formula; space group; case; expt.; method; remark; result
TcOCl2·2H2O; I222; -; -; r2SCAN+rVV10; the magnetic order is undecided; "highest magnetic moment on any atom 0.08 μB; magnetisation μ0M 0.02 T; absolute spin polarisation at the Fermi level 41 %; E(lowest non-FM order) − E(FM) -13 meV per magnetic atom"
SrAlTaO5; C2/c; -; -; DFT-r2SCAN; -; formation energy per atom -3.32 eV/atom
cubic Li3Bi; -; -; band gap = 0.7 eV (thermal gap); DFT-HSE06; -; calculated energy gap 0.80 eV
Mn5Sb2O12; R-3; -; -; DFT-r2SCAN; -; "D_calc 5.67 g/cc; decomposition energy ΔEd (compound minus competing phases) 50 meV/atom; atomisation energy per atom 4.76 eV/atom"
ThRuAl2; Cmcm; -; -; DFT-r2SCAN; -; "D_calc 8.20 g/cc; atomisation energy per atom 5.49 eV/atom; total density of states (TDOS) at EF 0.476 per eV per atom"
ZnAlSbTe; Pmm2; -; -; r2SCAN+rVV10; -; formation energy per atom -0.38 eV/atom
Li3BaCuSe3; R3m; -; -; DFT-HSE06; -; calculated energy gap 2.35 eV
CrF4; I41; -; CrF4 (C2/c): volume = 12.42 Å³/atom (diffraction); r2SCAN+U; -; cell volume per atom 14.0 Å^3/atom
Rb2CoS3; C2/m; -; -; DFT-r2SCAN; -; net magnetization 0.00 μB per atom
PrNiGe; I41md; -; -; DFT-PBE; 4f moments left out; net magnetization 0.00 μB per atom
ZnAl2Te4; C2/m; -; -; r2SCAN+rVV10; -; calculated energy gap 1.33 eV
La2O2Cl; P-3m1; -; -; r2SCAN+rVV10; -; net magnetization 0.20 μB per atom
Ta3Co2Si2B; Cmcm; -; -; DFT-PBE; -; cell volume per atom 13.0 Å^3/atom
K2OsO4; P-62m; -; -; DFT-HSE06; -; calculated energy gap 2.49 eV
IrBi2; P21/c; -; -; r2SCAN+rVV10; -; net magnetization 0.00 μB per atom
EuICl; Pnma; -; -; r2SCAN+rVV10; -; incompressibility 37 GPa
MgZrBi; P4/nmm; -; -; DFT-PBE; -; "D_calc 7.24 g/cc; decomposition energy ΔEd (compound minus competing phases) -106 meV/atom; atomisation energy per atom 3.78 eV/atom; total density of states (TDOS) at EF 0.27 per eV per atom"
FeBr3; R-3; -; -; r2SCAN with spin-orbit coupling, self-consistent; -; "self-consistent r2SCAN magnetocrystalline anisotropy constant K 0.34 MJ/m³; self-consistent r2SCAN magnetic anisotropy energy per magnetic atom 0.231 meV"
FeAlO2; R-3m; u: 4.4, double counting: following, kelvin: 600; -; PBEsol+DMFT at 600 K with U = 4.4 eV; -; magnetic-ion character at the poorer band edge in DMFT, set to 0 if gapless or if a wide band determines the gap 0.0 %
K2NaOF; P4/nmm; -; -; DFT-r2SCAN; -; formation energy per atom -1.89 eV/atom
CsRa2Br5; I4/mcm; -; -; DFT-HSE06; -; calculated energy gap 5.43 eV
MgC2O4·2H2O; Fddd; -; -; r2SCAN+D3; -; calculated Eg^dir 4.44 eV
TlNbOBr4; P4; -; -; DFT-r2SCAN; -; net magnetization 0.00 μB per atom
K3Fe2Cl9; C2; -; -; r2SCAN+U+rVV10; -; cell volume per atom 24.6 Å^3/atom